CaSr3Si2S8 (space group P1, no. 1) was studied in DFT (r2SCAN), where its formation energy equals -1.79 eV per atom.
Ag2Na2KCl5 (space group I4/mmm, no. 139) was studied in DFT (PBEsol), where its formation energy equals -1.27 eV per atom.
As4SeS4 (space group C2/c, no. 15) was studied in r2SCAN+rVV10, where its formation energy equals -0.12 eV per atom.
Within DFT (r2SCAN), InHgLi2 (space group Fm-3m, no. 225) is found to have a formation energy of -0.35 eV per atom.
AlIn3HgMg5 (space group P4mm, no. 99) was studied in DFT (r2SCAN), where its formation energy equals -0.11 eV per atom.
Within DFT (r2SCAN), Po2TeO6 (space group P-3m1, no. 164) is found to have a formation energy of -0.88 eV per atom.
Within DFT (r2SCAN), Co3MgSiB (space group P-62m, no. 189) is found to have a formation energy of -0.30 eV per atom.
Within DFT (r2SCAN), Cr3MgNa3KO12 (space group C2/c, no. 15) (without spin polarization) is found to have a formation energy of -2.12 eV per atom.
MoSi2-type CuZr2 was studied in rev-vdW-DF2, where its formation energy equals -0.16 eV per atom. Measurements on it find a formation enthalpy of -32.85 kJ/mol (high-temperature calorimetry).
Within DFT (r2SCAN), Ta4Mo2ZnSn (space group Pmmm) is found to have a formation energy of 0.02 eV per atom.
Within DFT (r2SCAN), alpha-ZnP2O6 (space group C2/c, no. 15) is found to have a formation energy of -2.22 eV per atom. When ZnP2O6 (phase not stated) is measured, the formation enthalpy is -2.399 eV/atom (single crystal, 298.15 K).
HgMgLi2Sb2 (space group I-42d, no. 122) was studied in optB86b-vdW, where its formation energy equals -0.41 eV per atom.
Cd2SiO4 (space group Fd-3m, no. 227) was studied in hybrid DFT (HSE06), where its formation energy equals -1.77 eV per atom.
AgSe2 (space group Pnnm, no. 58) was studied in DFT (PBEsol), where its formation energy equals -0.04 eV per atom.
NiB (space group Cmcm, no. 63) was studied in r2SCAN+rVV10, where its formation energy equals -0.26 eV per atom. Measurements on NiB (Cmcm) find a formation enthalpy of -46.4 kJ/mol (orthorhombic, 298 K).
Within vdW-DF3-opt2, NaLiO (space group P213) is found to have a formation energy of -1.64 eV per atom.
Within DFT (r2SCAN), KZnScTe3 (space group Cmcm) is found to have a formation energy of -1.17 eV per atom.
Within DFT (r2SCAN), Ti2Fe3Sn (space group P-3m1) (no spin) is found to have a formation energy of -0.13 eV per atom.
ScLi4SeBr5 (space group C2/m, no. 12) was studied in DFT (r2SCAN), where its formation energy equals -1.75 eV per atom.
Within rev-vdW-DF2, MoNbIn2S4 (space group Pmm2, no. 25) is found to have a formation energy of -0.88 eV per atom.
Within DFT (r2SCAN), Zn4P5I (space group I-4, no. 82) is found to have a formation energy of -0.33 eV per atom.
ScGeH (space group Cmcm, no. 63) was studied in DFT (r2SCAN), where its formation energy equals -0.64 eV per atom.
Within r2SCAN+rVV10, PdK2H8F12 (space group P-1, no. 2) is found to have a formation energy of -1.90 eV per atom.
Within DFT (PBEsol), SnAgZr (space group P63mc, no. 186) is found to have a formation energy of -0.35 eV per atom.
HfCs2Cl4F2 (space group C2/m, no. 12) was studied in r2SCAN+rVV10, where its formation energy equals -2.84 eV per atom.
CsInTe2 (space group C2/c) was studied in r2SCAN+rVV10, where its formation energy equals -0.92 eV per atom.
ZnPtC4N4 (space group I-4m2, no. 119) was studied in DFT (r2SCAN), where its formation energy equals 0.11 eV per atom.
Within DFT (r2SCAN), SnLaO2Cl (space group I4mm, no. 107) is found to have a formation energy of -2.59 eV per atom.
Within DFT (r2SCAN), Lu2(CN2)3 (space group R32) is found to have a formation energy of -0.87 eV per atom.
Within DFT (r2SCAN), Pb2Mg4CaGe (space group P4/mmm, no. 123) is found to have a formation energy of -0.30 eV per atom.
Ta2O3Cl4 (space group Pnma, no. 62) was studied in DFT (r2SCAN), where its formation energy equals -2.31 eV per atom.
SrBe2Ge2 (space group P4/nmm) was studied in DFT (r2SCAN), where its formation energy equals -0.28 eV per atom.